Within DFT-PBEsol, InGaAlN<sub>3</sub> (No. 44) (+3.6% biaxial strain in the (001) plane) is found to have a mean atomic volume of 12.6 Å^3/atom.

CuInS<sub>2</sub> (No. 160) was studied in PET-MAD-S 1.6 (machine-learned potential), where its ΔH<sub>f</sub> equals -0.58 eV per atom. As measured, CuInS2 (I-42d) has a formation enthalpy of -222 kJ/mol (give or take 0.034, from 902 to 1,110 K, by Knudsen-cell mass spectrometry).

Within DFT-r2SCAN, Zr<sub>2</sub>CO (No. 194) is found to have a mean atomic volume of 12.8 Å^3/atom.

ordered Na<sub>2</sub>MgSe<sub>0.5</sub>S<sub>1.5</sub> (No. 42) was studied in GW (G0W0 from PBE), where its theoretical E<sub>g</sub> (direct) equals 4.334 eV.

HfWO<sub>4</sub> (No. 123) was studied in MACE-MPA-0 (machine-learned potential) (remark: without LO-TO splitting), where its ω<sub>max</sub>(Γ) equals 600 cm⁻¹.

Sc<sub>2</sub>Ge<sub>2</sub>Te<sub>5</sub> (No. 164) (-0.5% uniaxial strain along [11-20]) was studied in rev-vdW-DF2 (remark: doubtful), where its orientationally averaged effective hole mass (harmonic average) equals 0.641 m_e.

ordered Hf<sub>0.5</sub>Zr<sub>0.5</sub>N (No. 129) (-1% biaxial strain in the (001) plane) was studied in DFT-PBE, where its out-of-plane strain normal to (001) equals 0.428 %.

Within DFT (LDA), ZrSiC<sub>2</sub> (No. 186) (remark: doubtful: it includes the strain energy of another functional's geometry) is found to have a ΔH<sub>f</sub> of 0.03 eV per atom.

Within r2SCAN+rVV10, SnSi<sub>2</sub>Ge<sub>3</sub> (No. 9) (-0.75% biaxial strain in the (001) plane) is found to have an orientationally averaged effective hole mass (harmonic average) of 0.127 m_e.

Within PBEsol+D3, Al<sub>2</sub>NP (No. 115) is found to have a mean atomic volume of 14.7 Å^3/atom.

ScInAlN<sub>3</sub> (No. 99) was studied in rev-vdW-DF2 (remark: doubtful: it includes the strain energy of another functional's geometry), where its ΔH<sub>f</sub> equals -0.97 eV per atom.

Within DFT-PBE, ordered Mg<sub>0.75</sub>Zn<sub>0.25</sub>O (No. 221) (+0.75% shear strain between [001] and [110]) (remark: doubtful) is found to have an orientationally averaged effective hole mass (harmonic average) of 0.817 m_e.

Within DFT (LDA), Nb<sub>2</sub>TiTaO<sub>8</sub> (No. 8) (remark: doubtful: it includes the strain energy of another functional's geometry) is found to have a ΔH<sub>f</sub> of -2.98 eV per atom.

Within DFT-PBEsol, ordered CdS<sub>0.5</sub>Se<sub>0.25</sub>Te<sub>0.25</sub> (No. 156) (P3m1 order with 20% unlike pairs) is found to have a mean atomic volume of 27.6 Å^3/atom.

Within DFT (LDA), HfNiGe<sub>2</sub>Si<sub>2</sub> (No. 5) (remark: doubtful: it includes the strain energy of another functional's geometry) is found to have a ΔH<sub>f</sub> of -0.14 eV per atom.

Within HSE06@PBE, a two-dimensional crystal of ordered MoS<sub>0.5</sub>Se<sub>1.5</sub> (-1.5% uniaxial strain along a shortest lattice vector) is found to have a theoretical E<sub>g</sub> (direct) of 2.102 eV.

delafossite PdCoO<sub>2</sub> was studied in DFT-PBE, where its mean magnitude of the group velocity on the Fermi surface equals 4.952 10⁵ m/s.

Within DFT-PBE, TiSiO4 (P21) is found to have a mean distance d<sub>avg</sub> of the 4 nearest atoms from the Ti site of 1.816 Å.

Ru2Ni (P63/mmc) was studied in DFT-PBEsol, where its near-Fermi-level density of states (DOS, window half-width ≈ 0.2 eV) equals 1.133 states/eV per atom, its orientationally averaged unscreened plasma frequency equals 6.635 eV, its ω<sub>p</sub> (basal plane) equals 6.802 eV, its c-axis Drude plasma frequency equals 6.287 eV, its orientationally averaged ρλ figure of merit equals 5.465 10⁻¹⁶ Ω m² and its product of resistivity and electron mean free path in the ab plane equals 5.488 10⁻¹⁶ Ω m².

A sheet of GeBi2Te4 was studied in DFT-PBE, where its cell parameter a equals 4.340 Å, its average distance from each atom to its closest neighbor equals 3.038 Å and its vertical distance between the top and bottom atoms equals 11.33 Å.

CsBiO2 (R-3m) was studied in PBE+D3(BJ), where its elastic constant C<sub>13</sub> equals 39.48 GPa, its elastic constant C<sub>33</sub> equals 114.9 GPa, its elastic constant C<sub>44</sub> equals 29.57 GPa, its VRH Poisson's ratio equals 0.277, its longitudinal wave speed c<sub>L</sub> in a polycrystal equals 3.935 km s⁻¹ and its speed of sound (shear waves, polycrystal) equals 2.185 km s⁻¹.

Within DFT-PBE, HfCo2PtSi4 (Pm) is found to have a ΔH<sub>f</sub> of -0.45 eV per atom.

NaAuBr<sub>2</sub> (No. 166) (at 2 GPa) was studied in DFT-r2SCAN, where its mean atomic volume equals 23.8 Å^3/atom.

Within DFT-PBE, ZrHfO4 (I-4m2) (on the lattice of ZrTiO4) (remark: doubtful) is found to have a lowest optical phonon frequency at Γ (imaginary shown as negative) of 65.84 cm⁻¹.

ordered Ba<sub>0.5</sub>Ca<sub>0.5</sub>PdSi (No. 25) was studied in PET-MAD-S 1.6 (machine-learned potential), where its mean atomic volume equals 23.7 Å^3/atom.

Within DFT-PBEsol, AuAgCu<sub>2</sub>In<sub>2</sub> (No. 187) is found to have a mean atomic volume of 17.1 Å^3/atom.

PdCuAl<sub>4</sub> (No. 123) was studied in DFT-PBE, where its ΔH<sub>f</sub> equals -0.26 eV per atom.

K<sub>2</sub>RbBiBr<sub>6</sub> (No. 225) was studied in PET-MAD-S 1.6 (machine-learned potential), where its mean atomic volume equals 43.5 Å^3/atom.

ZnRh (No. 221) was studied in DFT-r2SCAN, where its near-Fermi-level density of states (DOS, window half-width ≈ 0.2 eV) equals 0.601 states/eV per atom, its mean magnitude of the group velocity on the Fermi surface equals 5.878 10⁵ m/s, its Hill-averaged shear modulus G<sub>H</sub> equals 77.36 GPa, its E<sub>VRH</sub> equals 204.0 GPa, its elastic constant C<sub>11</sub> equals 252.0 GPa and its elastic constant C<sub>12</sub> equals 155.1 GPa.

Ag<sub>6</sub>GaSn (No. 25) (+3% biaxial strain in the (001) plane) was studied in WC, where its near-Fermi-level density of states (DOS, window half-width ≈ 0.2 eV) equals 0.288 states/eV per atom.

Within PET-OMat-S+D3(BJ) (machine-learned potential), Pb<sub>3</sub>ZrTi<sub>2</sub>O<sub>9</sub> (No. 25) (+3% biaxial strain in the (100) plane) is found to have a mean atomic volume of 14.1 Å^3/atom.

Within PET-OMat-S (machine-learned potential), Fe (Fm-3m) is found to have a Hill-averaged shear modulus G<sub>H</sub> of 99.85 GPa, an E<sub>VRH</sub> of 229.2 GPa, an elastic constant C<sub>11</sub> of 168.2 GPa, an elastic constant C<sub>12</sub> of 78.36 GPa, an elastic constant C<sub>44</sub> of 169.0 GPa and a VRH Poisson's ratio of 0.147. Experiment gives Fe (Im-3m) a shear modulus of 81.6 GPa (293 K, soft). Experiment gives Fe (bcc, Im-3m) a Young's modulus of 211.4 GPa. Experiment gives Fe (α, Im-3m) a Poisson's ratio of 0.29 (298 K).